Computed values

Nb2AsP [Imm2], -2.25% biaxial strain in the (001) plane, other dimensions held by PET-OMAD-S (machine-learned potential) → strain energy per atom 22.82 meV/atom, mean in-plane stress σ∥ (positive = tensile) -10.47 GPa
CoAg3 [P-6m2, hexagonal], +2% (0001) biaxial strain by EAM (force field) → strain energy per atom 7.938 meV/atom, mean in-plane stress σ∥ (positive = tensile) 3.824 GPa
alpha-PbO2-type GeO2 [Pbcn] by PBEsol → lattice parameter along the a axis 4.326 Å, lattice parameter b 5.346 Å, c lattice constant 4.792 Å, ρ_calc 6.271 g/cm³, mean nearest-neighbour distance 1.875 Å; vs lab value: GeO2 (α, tetragonal, P42/mnm): density = 6.239 g/cm³ (293 K)
W3Ti4MoSi8 [Pm, monoclinic], -0.8% (010) biaxial strain by LAK → DOS near EF (about ±0.4 eV) 0.552 states/eV per atom
In3AuSn [Cm, monoclinic], +2.4% (001) biaxial strain by PBEsol → volume per atom 24.6 A^3/atom
TiTa2CN2 [P-6m2, hexagonal] by r2SCAN (remark: doubtful) → heat of formation -1.10 eV/atom
Pb2SrIrO6 [Fm-3m] by revPBE → heat of formation -1.16 eV/atom
WSeTe [P-6m2, hexagonal] by r²SCAN+D3(BJ) → softest optical mode frequency at q = 0 (negative if unstable) 22.31 1/cm
Sc2Ti2O7 [C2/m] by HSE06 → calculated electronic band gap 5.32 eV
MnP-type nickel monosilicide [Pnma, orthorhombic] by PBEsol → heat of formation -0.57 eV/atom; vs lab value: formation enthalpy = -20.6 kcal/mol (298 K)
CaPb2Zr3O9 [P4mm, tetragonal], -0.5% (001) biaxial strain by PBEsol → strain along the (001) plane normal 0.620 %
rutile tin(IV) oxide [P4_2/mnm, tetragonal] by PBEsol → volume per atom 12.2 A^3/atom; vs lab value: volume = 11.92 Å³/atom (diffraction)
RuPtNiSi6 [P3m1, trigonal] by MACE-MPA-0 (machine-learned potential) (remark: without LO-TO splitting) → highest Γ-point phonon frequency 331 1/cm
enargite-type copper(I) tetrathiophosphate by PBEsol → maximum first-shell Cu–neighbour separation r_max 2.293 Å
YPt5 [P6/mmm] by SevenNet-0 (machine-learned potential) → heat of formation -0.67 eV/atom
AlB2As3 [P-6m2, hexagonal] by PBE+D3(BJ) (remark: doubtful) → c lattice constant 21.21 Å
V3Pb [P63/mmc], +1% biaxial strain in the (0001) plane by r2SCAN → calculated electronic band gap 0.00 eV; vs lab value: unstrained V3Pb (A15, Pm-3n): band gap = 0 eV (a metal, no gap)
Be3MgO4 [I-42m, tetragonal] by PET-OMat-S (machine-learned potential) → volume per atom 8.2 A^3/atom
CoO (cobaltous oxide) [Cmc2_1, orthorhombic] by PBE (remark: doubtful) → DOS near EF (about ±0.4 eV) 0.585 states/eV per atom
MoSiC2 [Ima2, orthorhombic] by PET-OMAD-S (machine-learned potential) → volume per atom 11.5 A^3/atom
Mo2TiS6 [C2/m, monoclinic], in the Hf2TiS6 lattice by rev-vdW-DF2 → DOS near EF (about ±0.2 eV) 0.401 states/eV per atom
CdZnSeTe [P3m1, trigonal], +1.5% (11-20) biaxial strain by PBE → lattice parameter along the a axis 4.397 Å, c lattice constant 7.257 Å, ρ_calc 5.325 g/cm³, mean nearest-neighbour distance 2.596 Å, min. Zn–1NN distance 2.506 Å, maximum first-shell Zn–neighbour separation r_max 2.696 Å
CaAgPO4 [Cmcm, orthorhombic] by MACE-MPA-0+D3(BJ) (machine-learned potential) (remark: without LO-TO splitting) → highest Γ-point phonon frequency 1028 1/cm
BaMgTi2O6 [Pmm2, orthorhombic] by PBE → softest optical mode frequency at q = 0 (negative if unstable) 114.5 1/cm, direction-averaged optical dielectric constant 4.312, n∞ (orientational average) 2.076